compound; symmetry; case; method; remark; result; observed
Ti2SiGe; P2/m; -; PBE; -; "shortest bond length from Si to its first coordination sphere 2.603 Å; distance from Si to its farthest first-shell neighbor 2.917 Å"; -
monoclinic ScYSi2O7; C2; -1% uniaxial strain along [100]; PET-MAD-S 1.6 (machine-learned potential); -; mean atomic volume 12 Å3/atom; -
monoclinic AuNaO2; C2/m; -; r2SCAN; -; mean atomic volume 13 Å3/atom; -
tetragonal ordered Mg0.5Hg0.25Zn0.25O; P4mm; -; PBE; doubtful; N(E) within ~0.2 eV of E_F 0.034 states/eV per atom; -
orthorhombic HfSi2O6; C222; at 4 GPa; SCAN; -; calculated band gap 5.4 eV; -
tetragonal Rh2ThSi2; I4/mmm; +2.4% biaxial strain in the (100) plane; PBEsol+SOC; -; calculated band gap 0.0 eV; -
tetragonal ZrO2; -; -; PBEsol+U; -; mean atomic volume 11 Å3/atom; volume 11.13 Å³/atom (diffraction)
monoclinic ordered AlP0.375As0.625; Cm; Cm order with 46% unlike pairs; PET-MAD-S 1.6 (machine-learned potential); -; "G_VRH 42.29 GPa; VRH-averaged elastic modulus E 106.0 GPa; polycrystalline Poisson's ratio ν (Hill average) 0.253; empirical Vickers hardness estimate 6.386 GPa; speed of sound (longitudinal, polycrystalline) 6.301 km s⁻¹; polycrystalline shear wave velocity 3.622 km s⁻¹"; -
orthorhombic ordered Sn0.5Si0.5O2; Cmmm; on the lattice of GeSiO4; B3LYP; -; calculated smallest direct gap 6.327 eV; -
monoclinic MoRb2O4; C2/m; +1% uniaxial strain along [100]; PBE; doubtful; electron effective mass 2.07 m0; -
trigonal Zr2HfCN2; P3m1; -; optB88-vdW; doubtful: it includes the strain energy of another functional's geometry; heat of formation -1.8 eV atom⁻¹; -
TaOs2Al; Fm-3m; -; r2SCAN+rVV10; -; mean atomic volume 15 Å3/atom; -
trigonal HgZn2SeTe2; P3m1; -; Stillinger-Weber (force field); -; lowest q = 0 optical phonon frequency ν_opt (minus sign if imaginary) 41.13 1/cm; -
trigonal AlGaInAs3; P3m1; -; HSE03; -; calculated band gap 0.8 eV; -
rhombohedral Zr5Hf2N7; R-3m; -2.25% biaxial strain in the (0001) plane, other dimensions held; PBE; -; "N(E) within ~0.4 eV of E_F 0.314 states/eV per atom; total energy per atom referenced to zero strain 24.07 meV per atom; average in-plane stress (tensile positive) -14.70 GPa"; -
tetragonal NbP; I41md; +2% biaxial strain in the (001) plane, other dimensions held; PBEsol; -; "average nearest-neighbour interatomic distance 2.546 Å; shortest bond length from Nb to its first coordination sphere 2.546 Å; distance from Nb to its farthest first-shell neighbor 2.564 Å"; -
hexagonal Cr6LuSi6; P6/mmm; -; PBE; -; net spin moment 0.0 μB/atom; -
hexagonal Ti3C2Al; P63/mmc; -; PBEsol; -; "theoretical density 4.331 g/cm^3; average nearest-neighbour interatomic distance 2.216 Å; lattice parameter along the a axis 3.051 Å; lattice constant c 18.51 Å; mean bond length between the Al site and its 6 nearest neighbours 2.880 Å"; density 4.21 g/cm³, a = 3.07, c = 18.58 Å (polycrystal)
TaBiS5; Pm; -; PBE; doubtful; calculated band gap 0.2 eV; -
rhombohedral NiBr2; R-3m; +1.6% biaxial strain in the (0001) plane; vdW-DF-C09; -; net spin moment 0.7 μB/atom; -
monoclinic Pb3Si3N8; Pm; -; optB88-vdW; -; mean atomic volume 14 Å3/atom; -
monoclinic Co3CdO4; Cm; -; PET-OMat-S (machine-learned potential); not the ground state; mean atomic volume 13 Å3/atom; -
orthorhombic BaSiO3; Amm2; -; PBE0@PBE; -; calculated band gap 5.7 eV; -
LaScO3; R-3c; -; PBEsol; -; mean atomic volume 13 Å3/atom; LaScO3 (Pnma): volume 13.31 Å³/atom (diffraction)